According to GFN1-xTB (tight binding), GeC (No. 187) has a DOS within ~0.2 eV of EF of 0.519 states/eV per atom, an average electron speed at the Fermi level of 6.729 10⁵ m/s and a relative energy vs. the Cm polymorph of 1094 meV atom⁻¹. According to DFT-PBEsol, CuAlSSe (No. 25) (remark: doubtful) has a static dielectric constant ε0 of 10. According to GW (G₀W₀@PBE), zinc-blende ZnSe (No. 216) has a calculated bandgap of 2.1 eV. As measured, it has a band gap of 2.69 eV. According to DFT-PBEsol, FeCoGe2 (No. 4) (with the lattice vectors of FeCoSi2) has a net magnetization of 0.3 Bohr magnetons per atom. At the PET-OMAD-S (machine-learned potential) level, Al3B3N5Sb (Amm2) (remark: without LO-TO splitting) shows a top zone-centre optical mode of 1304 1/cm. At the PBE+D3(BJ) level, 3R-GaSe (biaxially strained by -1% in the (0001) plane) (remark: without LO-TO splitting) shows a top zone-centre optical mode of 314 1/cm. Measurements on unstrained GaSe (γ, R3m) find a highest zone-centre phonon of 307.4 cm⁻¹ (single crystal, 298 K, A1 mode, Raman scattering). According to DFT-PBEsol, InGa2AlO6 (R3) (+0.5% uniaxial strain along [0001]) has a cell volume per atom of 10 Å3/atom. At the DFT-PBEsol level, Ba2Mn2Sb2O (P63/mmc) (-1% biaxial strain in the (0001) plane) shows a calculated bandgap of 0.0 eV. When unstrained Ba2Mn2Sb2O (P63/mmc) is measured, the band gap is 0.59 eV (single crystal, transport gap).